crystal	symmetry	system	theory	computed E$_{gap}$ [eV]	expt.
rhombohedral ordered Sc$_{0.6}$In$_{0.2}$Al$_{0.2}$N	R3m, rhombohedral	+2.4% biaxial strain in the (0001) plane	LDA	0.8	-
trigonal ordered Ga$_{0.75}$Al$_{0.25}$N	P3m1, trigonal	+2% biaxial strain in the (0001) plane	PBE+D3(BJ)	2.2	Ga0.75Al0.25N (alloy, amorphous): optical gap = 4.1 eV (film, from transmission cutoff near 300 nm, UV-visible transmission)
CdCl2	R-3m	-	LDA	2.9	band gap = 6.4 eV (single crystal, near-normal-incidence reflectance)
tetragonal ordered Ga$_{0.4}$Al$_{0.6}$As	I$\bar{4}$m2, tetragonal	+1.6% biaxial strain in the (001) plane	HSEsol	1.5	-
rhombohedral ordered Bi$_{2}$S$_{1.5}$Te$_{1.5}$	R3m, rhombohedral	-	PBE+D3(BJ)	0.3	Bi2S1.5Te1.5 (alloy, R-3m): band gap = 0.2 eV (ARPES at 10-80 K)
orthorhombic ReMo$_{3}$S$_{8}$	Pmm2	-	AM05	0.0	-
MgZnO2	P3m1	+0.75% uniaxial strain along [0001]	PBE+D3	1.7	Mg0.5Zn0.5O (alloy): band gap = 4.5 eV (film)
InN	-	-	HSE06	0.7	band gap = 0.7 eV (wurtzite, 298 K, approximate)
tetragonal AgLuS$_{2}$	I4$_{1}$/amd, tetragonal	+0.8% biaxial strain in the (100) plane	optB88-vdW	0.7	-
trigonal CGe$_{7}$Pb$_{2}$Si$_{6}$	P3m1, trigonal	at 1.5 GPa	vdW-DF-cx	0.0	-
rhombohedral As$_{2}$Cu$_{4}$Sr	R$\bar{3}$m, rhombohedral	-1% biaxial strain in the (0001) plane	PBEsol	0.0	-
c-HfO$_{2}$	-	-	HSE06@PBE	5.6	HfO2 (monoclinic, P21/c): band gap = 6.0 eV (approximate)
HfSnO4	P4/mmm	at 4 GPa	r2SCAN	1.5	-
c-O$_{2}$Zr	-	-	mBJ	4.5	band gap = 5.8 eV (cubic fluorite, indirect)
MoO$_{3}$-II	-	-0.5% uniaxial strain along [010]	HSE06@PBE	3.4	unstrained MoO3 (Pnma): optical gap = 3.0 eV (optical absorption)
AgCu2Al	R-3m	at 4.5 GPa	PBEsol	0.0	-